Simulation summary

With PET-OMat-S+D3(BJ) (machine-learned potential), we obtain for C22H12S4 (space group P-1) a volume of 11 Å³ per atom. Experiment gives it a volume of 10.92 Å³/atom (93 K, diffraction). Calculations on the Hf-Zr-Ni-Co compound HfZrNiCo (space group F-43m, No. 216) (on the lattice of HfZrRuCo) with DFT-r2SCAN yield a calculated band gap of 0.0 eV. With HSE06+D3(BJ), we obtain for Mo3S2Se4 (space group Cm, No. 8) a calculated smallest direct gap of 1.991 eV. With MACE-MPA-0 (machine-learned potential), we obtain for KLaZr2O6 (space group P4/mmm) a lowest optical phonon at the zone centre (negative if imaginary) of -96.07 cm⁻¹.